## Hf2OsPtSb2 (I-42d, #122)
hybrid DFT (HSE06) results
calculated minimum vertical gap between the valence and conduction bands: 1.46 eV

## Zn2NBr (Ima2, #46)
hybrid DFT (HSE06) results
calculated minimum vertical gap between the valence and conduction bands: 2.98 eV
density: 5.05 g/cm3
measured: Zn2NBr (Pna21): band gap 3.28 eV